First-principles data

Formula  Space group  System  Functional  Result  measured
NaAu(SeO<sub>3</sub>)<sub>2</sub>  P-1  -  DFT-HSE06  formation energy from the elements -0.77 eV atom⁻¹  -
TaFeSi  Pnma  -  r2SCAN+rVV10  shear modulus G 116 GPa; Young's modulus E 292 GPa  -
YNi<sub>4</sub>In<sub>6</sub>  I-42m  -  DFT-r2SCAN  mean formation energy of a set of vacancies 1.51 eV  -
Cu<sub>2</sub>O(SeO<sub>3</sub>)  P2<sub>1</sub>/c  (011)-oriented surface  DFT-r2SCAN  r2SCAN-calculated hydrogen adsorption energy ΔE_H -1.42 eV  -
(10-12)-oriented Sc<sub>5</sub>Ge<sub>3</sub> surface  P6<sub>3</sub>/mcm  -  DFT-r2SCAN  r2SCAN molecular adsorption energy of CH<sub>4</sub> -0.24 eV  -
CuGaSnS<sub>4</sub>  I-4  -  DFT-r2SCAN  net magnetic moment μ 0.00 μ_B/atom  -
Bi<sub>7</sub>AuAs<sub>8</sub>S<sub>24</sub>  P1  -  r2SCAN+rVV10  formation energy from the elements -0.22 eV atom⁻¹  -
Ba(BF<sub>4</sub>)F  Pmn2<sub>1</sub>  -  r2SCAN+rVV10  formation energy from the elements -3.69 eV atom⁻¹  -
(101)-oriented Y<sub>2</sub>Bi<sub>2</sub>O<sub>7</sub> surface  P2<sub>1</sub>  -  DFT-r2SCAN  surface energy per unit area 0.71 J m-2  -
Ca<sub>8</sub>La<sub>8</sub>Fe<sub>8</sub>Sn<sub>7</sub>SbO<sub>48</sub>  P1  -  r2SCAN+U  shear modulus G 77 GPa; Young's modulus E 200 GPa  -
MgHfIn<sub>2</sub>  P4/mmm  -  DFT-r2SCAN  net magnetic moment μ 0.00 μ_B/atom  -
Mg<sub>4</sub>HfN<sub>4</sub>  P-1  -  DFT-r2SCAN  formation energy from the elements -1.15 eV atom⁻¹  -
(30-1)-oriented Y<sub>12</sub>Bi<sub>3</sub>PO<sub>28</sub> surface  C2/m  -  DFT-r2SCAN  surface energy per unit area 0.88 J m-2  -
SrLaO  C2/m  -  r2SCAN+rVV10  equilibrium crystal shape (ECS) elongation 1.06; equilibrium crystal shape (ECS) flatness 1.353; area fraction of the dominant facet family in the Wulff shape 23 %; ⟨γ⟩_Wulff 0.53 J m-2; formation energy at a particle size of 5 nm -1.868 eV atom⁻¹; degree of sphericity of the equilibrium crystal habit 0.91  -
LaY3O6  Ia-3  -  r2SCAN+rVV10  formation energy from the elements -3.85 eV atom⁻¹  -
Cu2CdSnTe4  I-42m  -  r2SCAN+rVV10  density ρ 6.06 g/cm^3; energy relative to competing phases 13 meV per atom; cohesive energy 3.11 eV atom⁻¹  density 6.127 g/cm³ (stannite, 300 K, X-ray)
hexagonal WC  P-6m2  compare: elements  DFT-PBEsol  GGA-PBEsol atomic volume 10.29 Å3/atom; PBEsol formation energy -0.236 eV atom⁻¹  volume 10.38 Å³/atom (diffraction), formation enthalpy -41 kJ/mol, or -0.21 eV/atom (simple hexagonal metal sublattice, 298 K)
Sc<sub>5</sub>Sb<sub>2</sub>  Cmcm  -  r2SCAN+rVV10  shear modulus G 45 GPa; Young's modulus E 112 GPa  -
La<sub>7</sub>Ni<sub>3</sub>  P6<sub>3</sub>mc  -  DFT-r2SCAN  surface energy of the most stable facet and termination 0.76 J m-2  -
Hf<sub>4</sub>Co<sub>2</sub>In<sub>5</sub>  P2/m  -  DFT-r2SCAN  largest site-resolved magnetic moment 0.92 μB; μ<sub>0M</sub> 0.00 T; absolute value of the spin polarization at E<sub>F</sub> 0.00 %; E(lowest non-FM order) − E(FM) -25 meV per magnetic atom  -
(01-18)-oriented Y<sub>3</sub>MgZn<sub>4</sub> surface  R-3m  -  DFT-r2SCAN  r2SCAN molecular adsorption energy of H<sub>2</sub>O -0.98 eV  -
VNi12Ge3  Im-3m  -  DFT-r2SCAN  mean formation energy of a set of vacancies 1.38 eV  -
YAl<sub>2</sub>Si<sub>2</sub>  P-3m1  -  DFT-r2SCAN  V/N 20.0 Å3/atom  volume 20.06 Å³/atom (diffraction)
NbSiTe<sub>6</sub>  C2/m  -  r2SCAN+rVV10  V/N 28.7 Å3/atom  -